Computed values

| crystal | symmetry | system | theory | theoretical bandgap [eV] | lab value |
|---|---|---|---|---|---|
| K2CdZrO4 | No. 82 | keeping the K2CdTiO4 lattice | r²SCAN+D3(BJ)-ATM | 3.36 | - |
| Zr2In | No. 194 | - | r²SCAN+D3(BJ) | 0.00 | - |
| Ir4P4Te3S | No. 146 | (0001) in-plane biaxial strain of +1.5% | HSE06 | 1.71 | - |
| CdSb2 | No. 98 | (110) in-plane biaxial strain of -1.5% | HSE06 | 0.49 | - |
| MgZnSiS4 | No. 74 | - | HSE06 | 1.75 | - |
| indium monoselenide (InSe) | No. 139 | - | optB88-vdW | 0.00 | InSe (R3m): band gap = 1.35 eV (at an unstated temperature, from exciton peaks in transmission) |
| L12 Mn3Ge | - | under uniaxial strain of +2.4% in the [001] direction, other dimensions fixed | WC | 0.00 | unstrained Mn3Ge (phase not stated): band gap = 0 eV (a metal, no gap) |
| RbKPdBr4 | No. 47 | P = 3 GPa | HSE06 | 2.47 | - |
| NiGa2S4 | C2/m | - | HSE06 | 1.80 | NiGa2S4 (trigonal layered, P-3m1): optical gap = 1.5 eV (single crystal, reflectance with Kramers-Kronig analysis) |
| Nb2O2IBr3 | No. 1 | +1% [010] uniaxial strain | r²SCAN+D3(BJ) | 1.02 | - |
| Zr4C2SbP | No. 187 | - | HSE06 | 0.00 | - |
| LaYGaGe | No. 38 | - | LDA | 0.00 | - |
| NbVMo | P3m1 | - | PBEsol | 0.00 | - |
| NbMoTe4 | No. 187 | - | HSE06 | 0.00 | - |
| CaYPd4Ga2 | No. 187 | - | TM | 0.00 | - |
| Ti2Rh | No. 139 | -3.6% biaxial (001) strain at constant perpendicular cell length | HSE06 | 0.00 | unstrained Ti2Rh (phase not stated): band gap = 0 eV (a metal, no gap) |